Formula & Symmetry & System & Theory & Remark & Result & experiment \\
\hline
monoclinic Mg$_4$BaSrSb$_4$ & P2/m & - & DFT (PBEsol) & - & lowest zone-center optical phonon frequency (negative if imaginary) 64.95 cm⁻¹ & - \\
monoclinic Ga$_7$BAs$_8$ & Pm & - & PET-OMAD-S (machine-learned potential) & - & lowest zone-center optical phonon frequency (negative if imaginary) 56.27 cm⁻¹ & - \\
tetragonal TiZrSn$_2$O$_6$ & I4mm & - & DFT (PBEsol) & doubtful & average Zr-site bond length (5 nearest neighbors) 2.039 angstrom & - \\
tetragonal NbTaK$_2$O$_6$ & P4/mmm & - & MACE-MPA-0+D3(BJ) (machine-learned potential) & - & formation enthalpy -2.77 eV/atom & - \\
ZrSe2 & Fm-3m & - & optB88-vdW & - & formation enthalpy -1.08 eV/atom & - \\
BiSb3Te6 & R3m & - & PBE+D3(BJ) & - & volume per atom 32.0 A^3/atom & - \\
pyrite-type SnO2 & Pa-3 & - & PET-MAD-S 1.6+D3(BJ) (machine-learned potential) & - & volume per atom 11.0 A^3/atom & SnO2 (P42/mnm): volume = 11.92 Å³/atom (diffraction) \\
rhombohedral V$_2$Ti$_3$CN$_4$ & R$\bar{3}$m & ε_[11$\bar{2}$0] = -2.4%, uniaxial & MACE-MPA-0 (machine-learned potential) & - & volume per atom 9.3 A^3/atom & - \\